Calculated properties

Formula & Space group & Case & Method & Remark & Result & observed \\
\hline
ordered MoGe0.5Si1.5 & Amm2 & (010) face, 9.1 Å film & DFT (PBE) & doubtful: it includes the strain energy of another functional's geometry & surface formation energy 1.98 J m-2 & - \\
hafnium(IV) nitride (Hf3N4) & Fd-3m & - & hybrid DFT (HSE06) & - & theoretical largest gap near E_F 1.904 eV; theoretical gap between the highest occupied and lowest unoccupied levels 1.904 eV & Hf3N4 (I-43d): band gap = 2.05 eV (soft X-ray absorption and emission spectroscopy) \\
yttrium aluminum tin germanide (Y2AlSnGe2) & - & (100) thin film, about 10 Å thick (on the ordered crystal's own axes), with Lu for the outermost Y & DFT (PBE) & - & mean nearest-neighbour (NN) spacing 2.786 angstrom; vertical distance between the top and bottom atoms 9.067 angstrom; substituent–host NN distance in the slab 2.893 angstrom & - \\
ordered CdS0.25Se0.25Te0.5 & Cm & - & DFT (PBEsol) & doubtful: the gap is so narrow that the bands may be crossed or inverted & theoretical band gap E_g 0.03 eV & - \\
ordered LiSn0.75Ge0.25NO & P1 & - & PBE+D3 & doubtful: it includes the strain energy of another functional's geometry & ΔE_mix vs. Pca21 LiSnNO and Pca21 LiGeNO 5.116 meV atom⁻¹ & - \\
B2 RuAl & Pm-3m & (110) surface, 8.5 Å film & DFT (r2SCAN) & - & vacuum work function 4.73 eV & - \\
ordered Sn0.75Ge0.25O2 & Cmmm & neutral point defect V_Sn (site 2 of 2), 24-atom cell & mBJ & - & net μ_spin per cell 4 Bohr magnetons; maximum spin magnetic moment on a single atom 0.623 Bohr magnetons & - \\
rubidium iron molybdate (RbFeMo2O8) & P-3m1 & (10-10) face, 4.9 Å film & DFT-LDA & - & surface formation energy 1.97 J m-2 & - \\
MoVS2Se2 & P3m1 & neutral point defect v_Se (next to 3 V), 24-atom cell & PBE+D3(BJ) & - & D(E) averaged from about 0.4 eV below to about 0.4 eV above E_F 0.274 states/eV per atom; net μ_spin per cell 0.000 Bohr magnetons; maximum spin magnetic moment on a single atom 0.001 Bohr magnetons & - \\
diplatinum silicide (Pt2Si) & I4/mmm & (100) face, 7.9 Å film & DFT (PBEsol) & - & vacuum work function 5.27 eV & Pt2Si (I4/mmm): work function = 5.17 eV (photoemission in ultrahigh vacuum) \\
full-Heusler Co2FeAl & - & (110) face, 8.0 Å film & DFT (PBEsol) & - & mean nearest-neighbour (NN) spacing 2.387 angstrom; slab thickness between the outermost nuclei 6.236 angstrom; shortest interatomic contact 2.359 angstrom & - \\
ZrTi3VN5 & I4mm & (110) surface, 4.3 Å film & DFT (PBE) & - & vacuum work function 2.71 eV & - \\
t-hafnia & - & (100) face, 9.0 Å film & optB88-vdW & - & CBM depth below vacuum 2.11 eV & HfO2 (phase not stated): electron affinity = 2.5 eV \\
chalcopyrite cadmium tin arsenide & I-42d & (110) face, 8.6 Å film & DFT (PBE) & - & theoretical band gap E_g 0.63 eV & bulk CdSnAs2 (I-42d): band gap = 0.27 eV (300 K, reflectance spectra) \\
ordered Mg0.2Zn0.8S0.2Se0.8 & R3m & (11-20) face, 8.1 Å film & PET-OMat-S (machine-learned potential) & - & surface formation energy 0.32 J m-2 & - \\
thorium oxyselenide (ThOSe) & P4/nmm & neutral point defect V_O, 24-atom cell & PBE0 & doubtful & theoretical largest gap near E_F 1.697 eV & undoped ThOSe (P4/nmm): band gap = 1.65 eV (single crystal, single-crystal optical absorption) \\
tin lead telluride (SnPb3Te4) & Pm-3m & - & r2SCAN+rVV10 & doubtful: the cell and its end members may not have kept one structure & ΔE_mix vs. Fm-3m SnTe and Fm-3m PbTe 5.369 meV atom⁻¹ & - \\
gallium aluminum antimonide (Ga2AlSb3) & P3m1 & neutral point defect Al_Sb (next to 4 Ga), 24-atom cell, from the pure elements & PET-OMat-S (machine-learned potential) & - & defect formation energy 1.32 eV & - \\
Li2AuNiO4 & I-4m2 & (100) surface, 10.8 Å film & DFT (PBE) & - & surface formation energy 0.15 J m-2 & - \\
theta-aluminum oxide & - & (110) face, 8.6 Å film & PBE0@PBE & - & CBM depth below vacuum 2.53 eV & Al2O3 (phase not stated): electron affinity = 1.92 eV \\
hafnium ditelluride (HfTe2) & P-3m1 & point defect Bi_Hf, 1 in 9 & vdW-DF2 & doubtful: it includes the strain energy of another functional's geometry & energy of substitution 1.85 eV & - \\
ordered Hf0.5Zr0.5S2 & C2/m & freestanding sheet, 2 layers & DFT-LDA & - & CBM depth below vacuum 5.59 eV & - \\
ordered Hf0.5Zr0.5O2 & P-4m2 & neutral point defect V_O (next to 2 Hf), 24-atom cell & HSE03 & - & theoretical largest gap near E_F 3.283 eV; theoretical gap between the highest occupied and lowest unoccupied levels 1.923 eV & - \\
chromium (Cr) & Im-3m & (111) face, 7.3 Å film & AM05 & - & vacuum work function 3.85 eV & Cr (Im-3m): work function = 4.5 eV (approximate) \\
Sb2S3 & R-3m & sheet, 1 layer & r2SCAN+D3(BJ) & - & cleavage energy E_cl 0.31 J m-2 & - \\
AlInGa2S6 & R3 & - & DFT (PBEsol) & - & electron band mass 0.11 m₀ & - \\
vanadium diselenide (VSe2) & P-3m1 & freestanding sheet, 3 layers & r2SCAN+D3(BJ) & - & cleavage energy E_cl 0.48 J m-2 & - \\
Sn & Fm-3m & (111) surface, 8.2 Å film & DFT-LDA & doubtful: it includes the strain energy of another functional's geometry & surface formation energy 0.49 J m-2 & Sn (phase not stated): mean surface energy = 0.685 J/m² (at high temperature, zero creep) \\
LuCuNI & P3m1 & (11-20) face, 7.4 Å film & HSEsol & - & CBM depth below vacuum 2.33 eV & - \\
Cs2MnH5F & I4mm & - & DFT (PBE) & - & electron band mass 3.90 m₀ & - \\
ReAg2Cl6 & R-3 & sheet, 2 layers & vdW-DF-C09 & - & maximum spin magnetic moment on a single atom 2.103 Bohr magnetons & - \\
HfTaNb2C4 & P4/mmm & Ti substituting for Ta, 1 in 4 & PET-OMAD-S (machine-learned potential) & - & energy of substitution -0.57 eV & - \\